Simulation summary

CoPd2IrGe8 (C2), at 9 GPa by LDA -> volume 15.0 A^3/atom
Hg<sub>2</sub>Mg<sub>5</sub>Se<sub>3</sub>Te<sub>4</sub> (R3m, no. 160) by HSE06 -> volume 31.0 A^3/atom
Sn2Ge2C3 (R3m) by r2SCAN -> volume 16.6 A^3/atom
Mn<sub>4</sub>PtFe<sub>4</sub> (I4/mmm, no. 139) by SevenNet-l3i5 (machine-learned potential) -> volume 11.1 A^3/atom
Ti<sub>3</sub>ZnLi<sub>2</sub>O<sub>8</sub> (P2<sub>1</sub>3, no. 198), biaxial ε<sub>∥</sub> = -1.6%, (001) plane by r2SCAN -> volume 10.2 A^3/atom
Ga2Te5 (I4/m) by PBEsol -> volume 29.9 A^3/atom
WTa<sub>3</sub> (Immm, no. 71) by EAM (force field) -> volume 17.4 A^3/atom
PtHf<sub>3</sub>Se<sub>8</sub> (P-1, no. 2), P-1 ordered phase by rev-vdW-DF2 -> volume 24.1 A^3/atom
Sn<sub>2</sub>AgNi (P2<sub>1</sub>/m, no. 11), uniaxial strain ε = -1.5% along [010] by HSE06 -> volume 19.2 A^3/atom
Ru2CoPt4Cu (P4/mmm) by PET-OMat-S (machine-learned potential) -> volume 14.2 A^3/atom
C<sub>2</sub>H<sub>12</sub>N<sub>12</sub>O<sub>4</sub> (C2/c, no. 15) by PET-MAD-S 1.6+D3(BJ) (machine-learned potential) -> volume 9.0 A^3/atom; vs observed: volume = 9.21 Å³/atom (173 K, diffraction)
MnB<sub>4</sub> (Immm, no. 71), UUD spin structure by r2SCAN+rVV10 -> volume 7.3 A^3/atom; vs observed: MnB4 (C2/m): volume = 7.33 Å³/atom (diffraction)